formula & symmetry & case & theory & cell volume per atom [A^3/atom] & measured \\
\hline
Zn$_{3}$InAlO$_{6}$ & R3m & at p = 7.5 GPa & PET-OMat-S (machine-learned potential) & 11.8 & - \\
MgCdSn$_{2}$O$_{6}$ & R3 & uniaxially strained by +2% along [1-100] & PBEsol & 12.2 & - \\
hexagonal-diamond Ge & - & - & PBE & 24.6 & Ge (Fd-3m): volume 22.63 Å³/atom (298 K, diffraction) \\
TiNb$_{3}$Ru$_{8}$Al$_{4}$ & R-3m & - & PET-OMat-S (machine-learned potential) & 14.7 & - \\
Th2AlH4 & I4/mcm & - & r2SCAN+SOC & 13.5 & - \\
TaNbCN & P3m1 & - & PBEsol & 13.3 & - \\
ordered Ge$_{0.25}$Si$_{0.75}$O$_{2}$ & Cmmm & (001)-plane biaxial strain: +1.6% & LDA & 8.3 & - \\
MoSn$_{2}$S$_{6}$ & R-3 & uniaxially strained by -1% along [0001] & rev-vdW-DF2 & 21.5 & - \\
InBAsSb & R3m & - & LDA & 20.4 & - \\
PbHg$_{4}$S$_{5}$ & Imm2 & (100)-plane biaxial strain: -1% & PET-OMat-S (machine-learned potential) & 28.4 & - \\
TiN & - & - & SCAN & 9.5 & volume 9.49 Å³/atom (diffraction) \\
cubic Li$_{3}$Bi & - & uniaxially strained by -2.25% along [111] & PBE+D3(BJ) & 17.3 & - \\
BaSrTi$_{2}$O$_{6}$ & P4/mmm & P4/mmm atomic arrangement with 67% mixed pairs & PET-OMat-S (machine-learned potential) & 12.7 & - \\
Cu$_{2}$ZnTiSe$_{4}$ & I-42m & - & r2SCAN & 22.0 & - \\
ZnSe & - & (001)-plane biaxial strain: +1.2% & PET-MAD-S 1.6 (machine-learned potential) & 23.0 & unstrained ZnSe (F-43m): volume 22.76 Å³/atom (diffraction) \\
YLuCl$_{6}$ & C2 & uniaxially strained by -0.5% along [100] & PBE+D3(BJ) & 29.4 & - \\